{"formula": "Cd2Zn3S5", "sg": "R3m", "case": "+3.6% biaxial strain in the (0001) plane, other dimensions held", "xc": "DFT-PBEsol", "electron effective mass [electron masses]": 0.13}
{"formula": "La2In2N3F3", "sg": "No. 6", "xc": "DFT-r2SCAN", "electron effective mass [electron masses]": 0.39}
{"formula": "Ga8SnGeO16", "sg": "No. 2", "xc": "DFT-r2SCAN", "electron effective mass [electron masses]": 0.27}
{"formula": "GaAl2Sb3", "sg": "Imm2", "xc": "DFT-PBEsol", "electron effective mass [electron masses]": 0.15}
{"formula": "WMoO6", "sg": "No. 103", "case": "-1% biaxial strain in the (110) plane", "xc": "revPBE", "remark": "doubtful", "electron effective mass [electron masses]": 0.24}
{"formula": "TaNb2VO10", "sg": "No. 6", "xc": "MS2", "electron effective mass [electron masses]": 1.80}
{"formula": "MgSnZn2O4", "sg": "P3m1", "xc": "DFT-r2SCAN", "electron effective mass [electron masses]": 0.49}
{"formula": "Sr2ZrSnO6", "sg": "No. 38", "xc": "DFT-PBEsol", "electron effective mass [electron masses]": 0.32}
{"formula": "HfSiO4", "sg": "C2", "case": "at 4 GPa", "xc": "r2SCAN+rVV10", "electron effective mass [electron masses]": 0.74}
{"formula": "Mg2CdZn3O6", "sg": "No. 156", "case": "+1% biaxial strain in the (11-20) plane", "xc": "PBEsol+D3", "electron effective mass [electron masses]": 0.24}
{"formula": "rutile germanium dioxide", "sg": "No. 136", "case": "+1% biaxial strain in the (001) plane", "xc": "PBE+D3(BJ)-ATM", "electron effective mass [electron masses]": 0.22}
{"formula": "K2PtBr4 (potassium tetrabromoplatinate(II))", "sg": "No. 123", "xc": "DFT-PBE", "electron effective mass [electron masses]": 0.75}
{"formula": "BaAl2ZrO6", "sg": "R32", "case": "at 4.5 GPa", "xc": "DFT-PBEsol", "electron effective mass [electron masses]": 1.57}
{"formula": "2H-AgInO2", "sg": "P63/mmc", "case": "-3% biaxial strain in the (0001) plane, other dimensions held", "xc": "DFT-PBE", "remark": "doubtful: the differences between the cells may be largely numerical noise or rounding", "electron effective mass [electron masses]": 0.29}
{"formula": "Al2NP", "sg": "P-6m2", "xc": "vdW-DF-cx", "electron effective mass [electron masses]": 0.15}
{"formula": "Cd2ZnSeTe2", "sg": "No. 44", "case": "+3% biaxial strain in the (100) plane, other dimensions held", "xc": "GLLB-SC", "electron effective mass [electron masses]": 0.07}
{"formula": "Sc2InGaO6", "sg": "No. 164", "case": "-1.5% uniaxial strain along [11-20]", "xc": "DFT-PBEsol", "electron effective mass [electron masses]": 0.27}
{"formula": "Cd2ZnS2Se", "sg": "No. 156", "case": "+2.25% biaxial strain in the (0001) plane", "xc": "GLLB-SC", "electron effective mass [electron masses]": 0.16}
{"formula": "In2SeS", "sg": "No. 164", "case": "+1% biaxial strain in the (0001) plane, other dimensions held", "xc": "PBE+D3(BJ)", "electron effective mass [electron masses]": 0.09}
{"formula": "BaPbTi2O6", "sg": "No. 123", "xc": "mBJ", "remark": "doubtful", "electron effective mass [electron masses]": 0.85}
{"formula": "Mg2GeSiO6", "sg": "Cc", "xc": "DFT (LDA)", "electron effective mass [electron masses]": 0.44}
{"formula": "Mo4Se5Te3", "sg": "P3m1", "xc": "PBE+D3(BJ)", "electron effective mass [electron masses]": 0.58}
{"formula": "Zn3InGaO6", "sg": "No. 160", "xc": "DFT (LDA)", "electron effective mass [electron masses]": 0.20, "expt.": "Zn3InGaO6 (R-3m): electron mass = 0.2 m_e (Seebeck coefficient against carrier density)"}
{"formula": "Bi5SbTe9", "case": "sheet, -0.5% biaxial strain in its plane", "xc": "PBEsol+D3(BJ)", "electron effective mass [electron masses]": 0.09}
{"formula": "InGaS2", "sg": "No. 187", "xc": "DFT (LDA)", "electron effective mass [electron masses]": 0.15}
{"formula": "Ge5Si", "sg": "Imm2", "xc": "GFN1-xTB (tight binding)", "remark": "doubtful: the gap is so narrow that the bands may be inverted", "electron effective mass [electron masses]": 0.28}
{"formula": "GeSi5N8", "sg": "No. 6", "case": "-1.5% biaxial strain in the (001) plane", "xc": "GFN1-xTB (tight binding)", "electron effective mass [electron masses]": 0.83}
{"formula": "ZnCdCu2F8", "sg": "No. 66", "xc": "PBE+U", "remark": "doubtful", "electron effective mass [electron masses]": 4.09}
{"formula": "Na4AuCuP2", "sg": "No. 12", "case": "-1.5% biaxial strain in the (100) plane", "xc": "DFT-PBE", "electron effective mass [electron masses]": 0.22}
{"formula": "wurtzite ZnS", "sg": "P63mc", "xc": "DFT-PBE", "remark": "doubtful", "electron effective mass [electron masses]": 0.18, "expt.": "electron mass = 0.28 m_e (experimental value quoted from Madelung's 1992 compilation)"}
{"formula": "MgSnO2", "sg": "No. 99", "case": "at 6 GPa", "xc": "PBE+D3(BJ)", "electron effective mass [electron masses]": 0.42}
{"formula": "KScTi2O6", "sg": "No. 25", "xc": "DFT-PBEsol", "remark": "doubtful", "electron effective mass [electron masses]": 1.35}